First-principles data

MACE-MPA-0 (machine-learned potential) predicts that AgAlSSe (Cc) ((010) in-plane biaxial strain of -1.5%) has a cell volume per atom of 23.3 Å^3/atom.

PBE predicts that wurtzite aluminum nitride (P63mc) has a cell volume per atom of 10.6 Å^3/atom. When it is measured, the volume is 10.43 Å³/atom (diffraction).

PBE predicts that cubic CsO4Cl (F-43m) (under uniaxial strain of +1% in the [110] direction, other dimensions fixed) has a mean nearest-neighbour distance of 1.791 Å, a minimum first-shell distance around Cl of 1.466 Å and a maximum distance from Cl to its first-shell neighbors of 1.467 Å.

PBEsol gives Mn2TeO6 (P42/mnm) (-1% [110] uniaxial strain) an average transverse strain of 0.155 %.

PET-OMat-S (machine-learned potential) gives Cs2Mg3N2S (P6/mmm) an arithmetic mean of the Voigt and Reuss shear moduli of 6.27 GPa, an isotropic Young's modulus in the Voigt–Reuss–Hill (VRH) scheme of 17.28 GPa, an elastic stiffness c11 of 63.55 GPa, an elastic stiffness c12 of 55.39 GPa, an elastic stiffness c13 of 1.85 GPa and an elastic stiffness c33 of 23.14 GPa.

MACE-MPA-0 (machine-learned potential) gives PdAg5Sn2 (Pmm2) ((100) in-plane biaxial strain of +3%) a cell volume per atom of 19.4 Å^3/atom.

PBEsol predicts that Sc2TaAsN4 (P-6m2) has a density of states N(E) averaged over approximately EF ± 0.2 eV of 0.067 states/eV per atom.

PET-MAD-S 1.6 (machine-learned potential) gives vanadium sesquioxide (V2O3) (R-3m) ((0001) in-plane biaxial strain of +1.6%) a strain-induced change in total energy of 9.258 meV atom⁻¹ and a mean in-plane normal stress in the tension-positive convention of 5.259 GPa.

PBEsol predicts that hafnium germanate (HfGeO4) (Cmmm) (sheared by +5.4% between the [001] and [100] axes) has a computed energy gap of 1.47 eV.

PET-OMAD-S (machine-learned potential) gives Sc6AlN7 (R-3m) (remark: without LO-TO splitting) a top zone-centre optical mode of 673 cm-1.

PBEsol gives Pb2HfSnO6 (P4/mmm) a cell parameter a of 4.105 Å, a lattice constant c of 8.136 Å, a volumetric mass density of 9.780 g cm⁻³ and a mean nearest-neighbour distance of 2.207 Å.

r2SCAN predicts that CsPbBr2Cl (P4/mmm) (-1.6% biaxial strain in the (100) plane) has a hole effective mass (harmonic mean over directions) of 0.173 m_0, a strain-induced change in total energy of 4.360 meV atom⁻¹ and a mean in-plane normal stress in the tension-positive convention of -1.050 GPa.

PBEsol predicts that BaPd2P2 (P4/mmm) (cell parameters taken from BaPd2As2) has a computed energy gap of 0.00 eV.

PBEsol gives Ru2PtNi (P3m1) (-1.5% biaxial strain in the (0001) plane) (remark: doubtful: the average over energy may be far from the value at the Fermi level itself, and can even change the other way) a density of states N(E) averaged over approximately EF ± 0.2 eV of 1.320 states/eV per atom.

PBE predicts that WGe2SiO8 (P3) has a computed direct band gap of 3.165 eV.

MACE-MPA-0 (machine-learned potential) gives MgNbC2 (P4/mmm) an arithmetic mean of the Voigt and Reuss shear moduli of 102.7 GPa, an isotropic Young's modulus in the Voigt–Reuss–Hill (VRH) scheme of 264.6 GPa, an elastic stiffness c11 of 357.2 GPa, an elastic stiffness c12 of 159.4 GPa, an elastic stiffness c13 of 106.7 GPa and an elastic stiffness c33 of 416.3 GPa.

PBE+U predicts that Sr5NiSn3O12 (P31m) has a cell volume per atom of 14.8 Å^3/atom.

LDA predicts that SbVBr8 (P2) ((010) in-plane biaxial strain of -1.5%) has a strain-induced change in total energy of 1.243 meV atom⁻¹ and a mean in-plane normal stress in the tension-positive convention of -0.486 GPa.

EAM (force field) gives WMo3 (R-3m) (-2.4% [1-100] uniaxial strain) a strain-induced change in total energy of 10.06 meV atom⁻¹ and an applied uniaxial stress (σ > 0 for tension) of -8.620 GPa.

PBE gives LiCuS (P63/mmc) ((0001) in-plane biaxial strain of +3%) a lowest zone-center optical phonon frequency (negative if imaginary) of 33.67 cm-1.

MACE-MPA-0 (machine-learned potential) predicts that Sr3HfTi2O9 (P-3m1) has a bulk modulus B0 of 167 GPa.

Stillinger-Weber (force field) predicts that Hg6S3Se2Te (P3m1) has an arithmetic mean of the Voigt and Reuss shear moduli of 18.97 GPa, an isotropic Young's modulus in the Voigt–Reuss–Hill (VRH) scheme of 51.17 GPa, an elastic stiffness c11 of 80.88 GPa, an elastic stiffness c12 of 44.55 GPa, an elastic stiffness c13 of 41.65 GPa and an elastic stiffness c33 of 89.83 GPa.

PBE+rVV10L predicts that InGaS2 (P-6m2) has a computed direct band gap of 1.005 eV.

LDA gives SnSiO4 (Cmmm) a ΔEf of -2.34 eV atom⁻¹.